Calculated properties

rev-vdW-DF2 run on rhombohedral SnSSe in R3m, No. 160 (remark: doubtful: it relaxed to a cell whose proportions differ from the given one's by over 8%) finished: computed band gap = 0.0 eV; vs experiment: SnSSe (alloy, P-3m1): band gap 1.59 eV (nanostructure, diffuse reflectance)
DFT (PBEsol) run on tetragonal Zr2PbBaO6 in P4mm, No. 99 finished: mean electron effective mass = 0.51 m_e
SCAN run on trigonal MnMoP2 in P-3m1, No. 164 finished: net magnetic moment = 0.5 μB/atom
PET-OMat-S (machine-learned potential) run on rhombohedral AlBiO3 in R-3, No. 148, at a pressure of 4.5 GPa finished: volume = 13 Å³/atom
PET-OMat-S+D3(BJ) (machine-learned potential) run on hexagonal InB5N6 in P-62m, No. 189 finished: bulk modulus = 150 GPa
SevenNet-0 (machine-learned potential) run on trigonal ordered Ga0.5Al0.5N in P3m1, No. 156, ordered P3m1 structure with 50% unlike-atom pairs finished: energy relative to the P3m1 order with 33% unlike pairs = 0.543 meV/atom
rev-vdW-DF2 run on SnGeO2 in Pmn21 finished: density = 5.111 g/cm³, mean distance to the nearest neighbour = 2.020 Å, lattice constant a = 3.237 Å, lattice constant b = 9.859 Å, lattice constant c = 4.548 Å, mean distance from the O site to its 3 nearest neighbours = 2.057 Å
DFT (r2SCAN) run on tetragonal VTaSe5 in I4mm, No. 107 finished: net magnetic moment = 0.1 μB/atom
hybrid DFT (HSE06) run on orthorhombic Li4GeO4 (lithium orthogermanate) in Cmcm, No. 63 finished: computed smallest direct gap = 6.126 eV
rev-vdW-DF2 run on orthorhombic ordered Sn0.5Ge0.5S0.5Se0.5 in Pmc21, No. 26, biaxially strained by +1% in the (001) plane finished: hole mass (harmonic mean over directions) = 0.357 m_e, energy relative to the unstrained cell = 1.090 meV/atom, mean in-plane stress, positive in tension = 0.799 GPa
hybrid DFT (HSE06) run on ordered AlSe0.5S0.5, atomically thin sheet, in-plane ε_xx = ε_yy = +0.75% finished: ionization energy = 6.6 eV
DFT (PBEsol) run on cubic BaTiO3 (barium titanate) in Pm-3m, No. 221, in the BaZrO3 lattice finished: computed band gap = 1.5 eV; vs experiment: unstrained BaTiO3 (Pm-3m): band gap 3.41 eV (thermal gap from high-temperature equilibrium conductivity (above 600 C), conductivity minimum vs PO2)
DFT (r2SCAN) run on Y3InN4 in R-3m, -1.6% uniaxial strain along [0001] finished: computed smallest direct gap = 1.919 eV
DFT (PBE) run on ZnCd3Te4 in P-43m, -3.6% uniaxial strain along [110] finished: energy relative to the unstrained cell = 5.978 meV/atom, uniaxial stress, positive in tension = -1.579 GPa
DFT (r2SCAN) run on double perovskite LiSr2ReO6 in Fm-3m finished: formation energy = -2.6 eV/atom
DFT (PBEsol) run on tetragonal CaNa2OF2 in P4/mmm, No. 123, biaxially strained by +1% in the (001) plane finished: lattice constant a = 4.693 Å, lattice constant c = 4.540 Å, density = 2.326 g/cm³, mean distance to the nearest neighbour = 2.270 Å, shortest distance from O to its first shell of neighbours = 2.270 Å, longest distance from O to its first shell of neighbours = 2.347 Å
DFT (PBE) run on tetragonal Ru3Sr2BaO9 in P4/mmm, No. 123 finished: density of states within about 0.4 eV of the Fermi level = 0.537 states/eV per atom, spin polarisation near the Fermi level = -4.17 %, largest spin moment on one atom = 1.042 μB
DFT (PBEsol) run on cubic ordered Sr0.5Ca0.5Hf0.5Zr0.5O3 in F-43m, No. 216, at a pressure of 3 GPa finished: mean electron effective mass = 0.48 m_e
SCAN run on trigonal Al2YSi2 in P-3m1, No. 164 finished: density of states within about 0.2 eV of the Fermi level = 0.305 states/eV per atom
rVV10 run on CdI2-type zirconium diselenide finished: bulk modulus = 35 GPa
DFT (PBE) run on orthorhombic AuNa2P in Cmcm, No. 63, +1% [001] uniaxial strain, lateral dimensions fixed finished: lowest optical phonon at the zone centre (negative if imaginary) = 18.28 cm⁻¹
GLLB-SC run on tetragonal C5SiN8 in I-4, No. 82 finished: hole mass (harmonic mean over directions) = 1.990 m_e
DFT (r2SCAN) run on trigonal W3TaS4Se4 in P3m1, No. 156, -1.5% [1-100] uniaxial strain, lateral dimensions fixed finished: density of states within about 0.4 eV of the Fermi level = 0.186 states/eV per atom
DFT (r2SCAN) run on cubic ordered Hf0.25Zr0.75C in Pm-3m, No. 221, +2% [111] uniaxial strain, lateral dimensions fixed finished: density of states within about 0.2 eV of the Fermi level = 0.107 states/eV per atom, energy relative to the unstrained cell = 7.242 meV/atom, uniaxial stress, positive in tension = 9.084 GPa
TPSS run on tetragonal In5Au2 in I4/mmm, No. 139, at a pressure of 8 GPa finished: density of states within about 0.2 eV of the Fermi level = 0.407 states/eV per atom
DFT (PBE) run on rhombohedral SnMoN2 in R-3m, No. 166, at a pressure of 7.5 GPa finished: volume = 12 Å³/atom
DFT (PBEsol) run on BaSiCO in P3m1 finished: volume = 19 Å³/atom
HSE06+D3(BJ) run on cubic perovskite CsHgF3 in Pm-3m finished: computed smallest direct gap = 4.499 eV
DFT (r2SCAN) run on HfTa2O6 in P-3m1, on the lattice of HfZr2O6 finished: density of states within about 0.2 eV of the Fermi level = 0.469 states/eV per atom
DFT (r2SCAN) run on orthorhombic NiFeMnO4 in Imma, No. 74 finished: computed band gap = 0.0 eV
EAM (force field) run on orthorhombic MoTi in Cmmm, No. 65, uniaxial strain ε = +0.5% along [010] (remark: doubtful: it relaxed to a cell whose proportions differ from the given one's by over 8%) finished: volume = 17 Å³/atom
DFT (PBEsol) run on tetragonal GeZnTe2 in I4/mcm, No. 140 finished: density = 6.578 g/cm³, mean distance to the nearest neighbour = 2.843 Å, lattice constant a = 7.667 Å, lattice constant c = 6.754 Å, mean distance from the Ge site to its 4 nearest neighbours = 2.708 Å